Computed values

aluminium niobate (AlNbO₄) in P2₁2₁2, #18 was studied in DFT (PBEsol) (remark: without LO-TO splitting), where its highest phonon wavenumber at q = 0 (without LO–TO splitting) equals 820 cm⁻¹.
Within SevenNet-0 (machine-learned potential), HfTiN2 in P-3m1 (remark: without LO-TO splitting) is found to have a highest phonon wavenumber at q = 0 (without LO–TO splitting) of 639 cm⁻¹.
Within HSE03, tetragonal yttrium dicarbide in I4/mmm, #139 (remark: without LO-TO splitting) is found to have a highest phonon wavenumber at q = 0 (without LO–TO splitting) of 1715 cm⁻¹.
VGeO₄ in I4̄, #82 was studied in HISS (remark: without LO-TO splitting), where its highest phonon wavenumber at q = 0 (without LO–TO splitting) equals 1023 cm⁻¹.
orthorhombic silicon disulfide in Ibam, #72 was studied in HSE06+D3 (remark: without LO-TO splitting), where its highest phonon wavenumber at q = 0 (without LO–TO splitting) equals 637 cm⁻¹. Experimentally, it has a highest zone-centre phonon of 630 cm⁻¹ (bulk chain structure of edge-sharing tetrahedra, Raman).
Within DFT (PBEsol), Ti₄NiAg in P4/mmm, #123 (lattice fixed to that of Ti₄NiCu) (remark: without LO-TO splitting) is found to have a highest phonon wavenumber at q = 0 (without LO–TO splitting) of 347 cm⁻¹.
MoCo2 in Fd-3m was studied in EAM (force field) (remark: without LO-TO splitting), where its highest phonon wavenumber at q = 0 (without LO–TO splitting) equals 419 cm⁻¹.
Within hybrid DFT (HSE06), V₄GaSn in P4/mmm, #123 (lattice fixed to that of V₄GaGe) (remark: without LO-TO splitting) is found to have a highest phonon wavenumber at q = 0 (without LO–TO splitting) of 390 cm⁻¹.
TaNi₂ in Cmmm, #65 was studied in PET-OMat-S (machine-learned potential) (remark: without LO-TO splitting), where its highest phonon wavenumber at q = 0 (without LO–TO splitting) equals 227 cm⁻¹.
Within hybrid DFT (HSE06), Al₃B₂As₅ in R3m, #160 (+1.2% biaxial strain parallel to (101̄0)) (remark: without LO-TO splitting) is found to have a highest phonon wavenumber at q = 0 (without LO–TO splitting) of 664 cm⁻¹.
Within DFT (PBEsol), LaLuY₂O₆ in Pm, #6 (remark: without LO-TO splitting) is found to have a highest phonon wavenumber at q = 0 (without LO–TO splitting) of 576 cm⁻¹.
Nb2S5 in C2/c was studied in PET-OMat-S (machine-learned potential) (remark: without LO-TO splitting), where its highest phonon wavenumber at q = 0 (without LO–TO splitting) equals 448 cm⁻¹.
Zr₂NbPd in P4/mmm, #123 was studied in MACE-MPA-0 (machine-learned potential) (remark: without LO-TO splitting), where its highest phonon wavenumber at q = 0 (without LO–TO splitting) equals 178 cm⁻¹.
Within DFT (PBEsol), ordered In₀.₅GaAl₀.₅NP in Pm, #6 (remark: without LO-TO splitting) is found to have a highest phonon wavenumber at q = 0 (without LO–TO splitting) of 542 cm⁻¹.
Within DFT (r2SCAN), α-PbO2-type SnO2 in Pbcn (+1.8% shear strain between [010] and [100]) (remark: without LO-TO splitting) is found to have a highest phonon wavenumber at q = 0 (without LO–TO splitting) of 745 cm⁻¹. In experiments on unstrained SnO2 (rutile, P42/mnm), the highest zone-centre phonon is 779.2 cm⁻¹ (powder, Raman).
MgBeZnTe3 in P3m1 was studied in DFT (r2SCAN) (remark: without LO-TO splitting), where its highest phonon wavenumber at q = 0 (without LO–TO splitting) equals 455 cm⁻¹.
spinel cadmium gallate in Fd3̄m, #227 was studied in GFN1-xTB (tight binding) (remark: without LO-TO splitting), where its highest phonon wavenumber at q = 0 (without LO–TO splitting) equals 521 cm⁻¹.
CoAuNi in I4mm, #107 was studied in DFT (r2SCAN) (remark: without LO-TO splitting), where its highest phonon wavenumber at q = 0 (without LO–TO splitting) equals 263 cm⁻¹.
Within DFT (r2SCAN), CsBrF6 in R-3m (+0.75% biaxial strain in the (11-20) plane) (remark: without LO-TO splitting) is found to have a highest phonon wavenumber at q = 0 (without LO–TO splitting) of 559 cm⁻¹. In the lab, unstrained CsBrF6 (R-3) shows a highest zone-centre phonon of 562 cm⁻¹ (powder, Raman).
magnesium orthogermanate (Mg₂GeO₄) in Fd3̄m, #227 (-3% uniaxial deformation along [001]) was studied in HISS (remark: without LO-TO splitting), where its highest phonon wavenumber at q = 0 (without LO–TO splitting) equals 829 cm⁻¹. Experiment gives unstrained Mg2GeO4 (Fd-3m) a highest zone-centre phonon of 777 cm⁻¹ (powder, Raman).
Within hybrid DFT (HSE06), BeCd₃TeS₃ in R3m, #160 (remark: without LO-TO splitting) is found to have a highest phonon wavenumber at q = 0 (without LO–TO splitting) of 450 cm⁻¹.
Within hybrid DFT (HSE06), TiPd3Si8 in Pm-3m (remark: without LO-TO splitting) is found to have a highest phonon wavenumber at q = 0 (without LO–TO splitting) of 383 cm⁻¹.
Ca₂OS in R3̄m, #166 was studied in PET-OMat-S (machine-learned potential) (remark: without LO-TO splitting), where its highest phonon wavenumber at q = 0 (without LO–TO splitting) equals 340 cm⁻¹.
Within DFT (PBEsol), NbVB₂ in Pmc2₁, #26 (remark: without LO-TO splitting) is found to have a highest phonon wavenumber at q = 0 (without LO–TO splitting) of 742 cm⁻¹.
γ-TaNO (-2.4% biaxial (001) strain at constant perpendicular cell length) was studied in DFT (r2SCAN) (remark: without LO-TO splitting), where its highest phonon wavenumber at q = 0 (without LO–TO splitting) equals 1036 cm⁻¹. When unstrained TaNO (P21/c) is measured, the highest zone-centre phonon is 835 cm⁻¹ (powder, Raman at ambient conditions).
Within hybrid DFT (HSE06), ordered Sr₀.₅Ca₀.₅AuGa in P3̄m1, #164 (remark: without LO-TO splitting) is found to have a highest phonon wavenumber at q = 0 (without LO–TO splitting) of 202 cm⁻¹.
Within hybrid DFT (HSE06), RuCu3 in P-6m2 (remark: without LO-TO splitting) is found to have a highest phonon wavenumber at q = 0 (without LO–TO splitting) of 231 cm⁻¹.
CuGePTe in R3m, #160 was studied in PET-OMAD-S (machine-learned potential) (remark: without LO-TO splitting), where its highest phonon wavenumber at q = 0 (without LO–TO splitting) equals 343 cm⁻¹.
VRh₇ in Fm3̄m, #225 was studied in hybrid DFT (HSE06) (remark: without LO-TO splitting), where its highest phonon wavenumber at q = 0 (without LO–TO splitting) equals 267 cm⁻¹.
ScSb₃Se₆ in R3m, #160 was studied in PET-OMat-S+D3(BJ) (machine-learned potential) (remark: without LO-TO splitting), where its highest phonon wavenumber at q = 0 (without LO–TO splitting) equals 268 cm⁻¹.
Within DFT (PBEsol), Fe₂CoGe in P4/mmm, #123 (lattice fixed to that of Fe₂SiGe) (remark: without LO-TO splitting) is found to have a highest phonon wavenumber at q = 0 (without LO–TO splitting) of 302 cm⁻¹.
In₂SbAlAs₄ in R3m, #160 was studied in DFT (PBEsol) (remark: without LO-TO splitting), where its highest phonon wavenumber at q = 0 (without LO–TO splitting) equals 329 cm⁻¹.